Task: estimate the vdW-DF3-opt2 result for NaYRuH6 [F-43m].
Answer: calculated bandgap energy 2.51 eV

Task: estimate the DFT-LDA result for A15 Ti3Hg [Pm-3n].
Answer: calculated bandgap energy 0.00 eV

Task: estimate the WC result for the V-Rh-Ni compound V$_{6}$RhNi [Pm$\bar{3}$, #200].
Answer: calculated bandgap energy 0.00 eV

Task: estimate the HSE06 hybrid DFT result for CdZn3Se3Te [P3m1] (on the lattice of MgZn3Se3Te).
Answer: calculated bandgap energy 1.48 eV

Task: estimate the HISS result for GaSeS [Pmna, #53].
Answer: calculated bandgap energy 2.63 eV

Q: What does AM05 give for Ga$_{2}$Se$_{2}$Te [I4$_{1}$md, #109] (-0.5% uniaxial strain parallel to [001])?
A: The calculated bandgap energy is 1.72 eV.

Q: What does r2SCAN+rVV10 give for calcium indate [Fd$\bar{3}$m, #227] (-1.2% (001) biaxial strain)?
A: The calculated bandgap energy is 2.61 eV.
As measured, unstrained CaIn2O4 (orthorhombic, Pnma) has a band gap of 3.88 eV (powder, diffuse reflectance).

Q: What does SCAN give for Na4CuI5 [Immm]?
A: The calculated bandgap energy is 2.02 eV.

Task: estimate the HSE06 hybrid DFT result for Na$_{2}$CrSnI$_{6}$ (sodium chromium tin iodide) [R3, #146].
Answer: calculated bandgap energy 0.00 eV

Task: estimate the r2SCAN0 result for Al$_{3}$NPAs [Imm2, #44] (+1% uniaxial strain parallel to [010]).
Answer: calculated bandgap energy 2.17 eV

Q: What does DFT (PBEsol) give for Pd$_{3}$PtAs$_{8}$ (palladium platinum arsenide) [R$\bar{3}$, #148]?
A: The calculated bandgap energy is 0.00 eV.

Task: estimate the HSE06 hybrid DFT result for the Mg-Cu compound MgCu [Cmcm, #63] (constrained to the MgZn lattice).
Answer: calculated bandgap energy 0.00 eV

Task: estimate the r2SCAN0 result for TiSi$_{2}$C$_{3}$ [P3m1, #156] (at 20 gigapascals).
Answer: calculated bandgap energy 2.89 eV

Q: What does HSE06 hybrid DFT give for GaAl$_{2}$NP$_{2}$ [P3m1, #156] (+0.5% (0001) biaxial strain) (remark: doubtful: the cell may not be fully relaxed)?
A: The calculated bandgap energy is 0.89 eV.

Q: What does DD-r2SCANH give for cesium tetrachlorozincate [I4/mmm, #139]?
A: The calculated bandgap energy is 6.82 eV.

Q: What does HSE06 hybrid DFT give for RbCsZn2P2 [P-3m1]?
A: The calculated bandgap energy is 1.34 eV.